Calculated properties

3R-S$_{2}$W (R3m), pressure: 1.5 GPa / rev-vdW-DF2 / mean atomic volume: 17.4 Å³ per atom; vs experimental value: S2W (R3m) at ambient pressure: volume = 17.74 Å³/atom (diffraction)
RuNi2Cu (P-6m2) / HSE06 hybrid DFT / mean atomic volume: 11.7 Å³ per atom
AgF$_{4}$Mg (P2$_{1}$/c) / SevenNet-l3i5 (machine-learned potential) / mean atomic volume: 13.2 Å³ per atom
Bi$_{6}$Ga$_{5}$In (P3m1) / HSE06 hybrid DFT / mean atomic volume: 33.1 Å³ per atom
Be$_{4}$CdS$_{2}$Se$_{3}$ (Imm2) / DFT (PBEsol) / mean atomic volume: 17.6 Å³ per atom
R-Nb$_{2}$O$_{5}$, ε_[001] = -3%, uniaxial / r2SCAN+D3(BJ)-ATM / mean atomic volume: 13.7 Å³ per atom; vs experimental value: unstrained Nb2O5 (C2/m): volume = 14.64 Å³/atom (diffraction)
AgLi$_{3}$ (Cmmm) / r2SCAN meta-GGA / mean atomic volume: 16.9 Å³ per atom
Ag$_{6}$NbS$_{8}$Ta (P$\bar{4}$m2) / PET-MAD-S 1.6 (machine-learned potential) / mean atomic volume: 28.3 Å³ per atom
As$_{4}$Ca$_{3}$P$_{2}$Sr$_{3}$ (P$\bar{6}$2m) / PET-OMAD-S (machine-learned potential) / mean atomic volume: 27.0 Å³ per atom
Ru3Cu2Al5 (P4/mmm) / HISS / mean atomic volume: 13.1 Å³ per atom
AgCa$_{2}$ (I4/mmm) / r2SCAN+D4 / mean atomic volume: 30.5 Å³ per atom
CF$_{2}$In$_{2}$ (P$\bar{3}$m1) / r2SCAN+D3(BJ)-ATM / mean atomic volume: 13.0 Å³ per atom
BeH$_{2}$ (I$\bar{4}$2d), ε_[100] = -2.4%, uniaxial / r2SCAN meta-GGA / mean atomic volume: 7.9 Å³ per atom; vs experimental value: unstrained BeH2 (Ibam): volume = 8.09 Å³/atom (diffraction)
Zr6AlN (R-3) / r2SCAN meta-GGA / mean atomic volume: 20.0 Å³ per atom
AgAu$_{2}$Zn (P4/mmm) / DFT (PBEsol) / mean atomic volume: 16.0 Å³ per atom
half-Heusler CoSbTi, ε$_{biax}$ = +0.8% in the (001) plane / r2SCAN meta-GGA / mean atomic volume: 16.9 Å³ per atom
Cl$_{6}$KRe (R$\bar{3}$) / r2SCAN meta-GGA / mean atomic volume: 26.3 Å³ per atom
Al$_{3}$Bi$_{4}$Ga$_{2}$P (R3m) / r2SCAN+D3(BJ)+SOC / mean atomic volume: 29.1 Å³ per atom
Al$_{4}$CuW (I4/mmm) / OFR2 / mean atomic volume: 17.4 Å³ per atom
AsCaMg$_{2}$Sb (P3m1) / r2SCAN meta-GGA / mean atomic volume: 25.9 Å³ per atom
tetragonal rutile O$_{2}$Sn / r2SCAN-L / mean atomic volume: 12.2 Å³ per atom; vs experimental value: volume = 11.92 Å³/atom (diffraction)
FrLi$_{3}$S$_{2}$ (P$\bar{3}$m1) / DFT (PBEsol) / mean atomic volume: 32.0 Å³ per atom
wurtz-stannite Ag$_{2}$CdS$_{4}$Si / r2SCAN meta-GGA / mean atomic volume: 22.2 Å³ per atom
AsBi$_{3}$Ca$_{2}$Sr$_{2}$Zn$_{2}$ (Cm) / r2SCAN meta-GGA / mean atomic volume: 29.7 Å³ per atom
Al$_{4}$Ir$_{6}$TaV (I4/mmm) / PET-MAD-S 1.6 (machine-learned potential) / mean atomic volume: 14.0 Å³ per atom
Fe$_{10}$HfTi (C2/m) / DFT (PBEsol) (remark: doubtful: it relaxed to a cell whose proportions differ from the given one's by over 8%) / mean atomic volume: 11.9 Å³ per atom
Ba3HfZrTiO9 (P3m1) / DFT (PBEsol) / mean atomic volume: 13.8 Å³ per atom
P$_{4}$Zr$_{3}$ (I$\bar{4}$3d) / PET-OMat-S (machine-learned potential) / mean atomic volume: 17.5 Å³ per atom
BaF$_{6}$VZn (P312) / DFT (PBEsol) / mean atomic volume: 15.6 Å³ per atom
GaLa$_{2}$Si (Pmc2$_{1}$) / DFT (PBEsol) / mean atomic volume: 25.7 Å³ per atom
Al$_{5}$PtRu$_{4}$ (P4/mmm) / DFT (PBEsol) / mean atomic volume: 13.3 Å³ per atom
MgPtTiZn (F$\bar{4}$3m) / MACE-MPA-0 (machine-learned potential) / mean atomic volume: 15.8 Å³ per atom